When YSiF in No. 63 is calculated with r2SCAN meta-GGA, the elastic shear modulus is 61 GPa and the tensile modulus is 153 GPa.
When K₂LiMnF₆ in No. 139 is calculated with r2SCAN+U, the elastic shear modulus is 29.5 GPa and the tensile modulus is 75 GPa.
We ran r2SCAN+U on LaNdFe₂O₆ in No. 26 and found that its elastic shear modulus is 85 GPa and its tensile modulus is 220 GPa.
We ran r2SCAN+rVV10 on BiCuPd₂O₆ in No. 65 and found that its elastic shear modulus is 50 GPa and its tensile modulus is 139 GPa.
We ran r2SCAN meta-GGA on Li₂HfN₂ in No. 164 and found that its elastic shear modulus is 128.6 GPa and its tensile modulus is 298 GPa.
When LiB₄CN₃ in No. 63 is calculated with r2SCAN meta-GGA, the elastic shear modulus is 83 GPa and the tensile modulus is 202 GPa.
When Er2Al3C4 in P63/mmc is calculated with r2SCAN meta-GGA, the elastic shear modulus is 120.7 GPa and the tensile modulus is 291 GPa.
We ran r2SCAN meta-GGA on Ni₃Pd₃SiAs₂ in No. 189 and found that its elastic shear modulus is 39 GPa and its tensile modulus is 108 GPa.
When Tl₂GeTe₅ in No. 140 (no spin) is calculated with r2SCAN+rVV10, the elastic shear modulus is 11.2 GPa and the tensile modulus is 29.3 GPa.
When ZrNi₂P₂ in No. 139 is calculated with r2SCAN meta-GGA, the elastic shear modulus is 64.9 GPa and the tensile modulus is 175 GPa.
When KIBr₂ in No. 62 is calculated with r2SCAN+rVV10, the elastic shear modulus is 6 GPa and the tensile modulus is 16 GPa.
We ran r2SCAN meta-GGA on Na₂SrTa₂O₇ in No. 139 and found that its elastic shear modulus is 58 GPa and its tensile modulus is 151 GPa.
We ran r2SCAN+rVV10 on Si₆BiAs₃ in No. 164 and found that its elastic shear modulus is 24 GPa and its tensile modulus is 59 GPa.
We ran DFT (PBE) on LiC2 in P6/mmm and found that its elastic shear modulus is 115 GPa and its tensile modulus is 290 GPa.
When TlBiCd3Te5 in R3m is calculated with r2SCAN+rVV10, the elastic shear modulus is 12.5 GPa and the tensile modulus is 33.8 GPa.
When orthorhombic CaSnO₃ is calculated with DFT (PBE), the elastic shear modulus is 77.3 GPa and the tensile modulus is 197 GPa. Experiment gives it a shear modulus of 89.3 GPa (powder, ultrasonic interferometry).
When GdLu5Al2C2 in P4/mmm is calculated with r2SCAN meta-GGA, the elastic shear modulus is 77.5 GPa and the tensile modulus is 181 GPa.
When K₁₄Co₈O₂₃ in No. 12 is calculated with r2SCAN+U, the elastic shear modulus is 19 GPa and the tensile modulus is 48 GPa.
We ran r2SCAN meta-GGA on Li₆ZnGe₂ in No. 156 and found that its elastic shear modulus is 37.4 GPa and its tensile modulus is 85 GPa.
We ran r2SCAN+rVV10 on RbCaAs in Pnma and found that its elastic shear modulus is 18 GPa and its tensile modulus is 44 GPa.
We ran r2SCAN+rVV10 on LiNb(AsO₄)₂ in No. 12 and found that its elastic shear modulus is 36 GPa and its tensile modulus is 83.3 GPa.
We ran r2SCAN meta-GGA on Sr₄La₃Sb₄Cl₆ in No. 166 and found that its elastic shear modulus is 17 GPa and its tensile modulus is 45 GPa.
We ran r2SCAN meta-GGA on NaHSe in P3112 and found that its elastic shear modulus is 5.8 GPa and its tensile modulus is 15 GPa.
We ran r2SCAN meta-GGA on Mg₂CdB₂ in No. 166 and found that its elastic shear modulus is 59 GPa and its tensile modulus is 144 GPa.